Simulation summary

Compound; Symmetry; System; Method; Volume [Å³/atom]; measured
SrMg₂Ag₄; I4/mmm; -; DFT (LDA); 19.8; -
Ba3Au2Zn2As4; P-3m1; -; MACE-MPA-0 (machine-learned potential); 26.8; -
BaCu2O2; I41/amd; -; DFT (LDA); 15.5; volume = 16.48 Å³/atom (diffraction)
KLiCu2Br4; I222; -; PBEsol+D3; 24.3; -
Ruddlesden-Popper Sr₂TiO₄; -; -; vdW-DF-C09; 13.4; volume = 13.58 Å³/atom (diffraction)
CsCuC₂; P4₂/mmc; -; MS-B86bl; 30.0; -
cubic BAs; F4̄3m; uniaxial strain ε = +3% along [001]; DFT (LDA); 13.5; unstrained BAs (F-43m): volume = 13.63 Å³/atom (diffraction)
Ga₅N₃P₂; R3m; -; DFT-r2SCAN; 14.6; -
Si₃C; P3m1; under an applied pressure of 10 GPa; GFN1-xTB (tight binding); 15.1; -
CaO; P6₃/mmc; -; DFT (LDA); 15.5; CaO (Fm-3m): volume = 13.92 Å³/atom (298 K, diffraction)
VRu₃; P6₃/mmc; -; DFT-PBEsol; 13.2; -
Sn3Se4Te2; P-3m1; -0.8% uniaxial strain along [11-20]; r2SCAN+D3(BJ); 28.2; -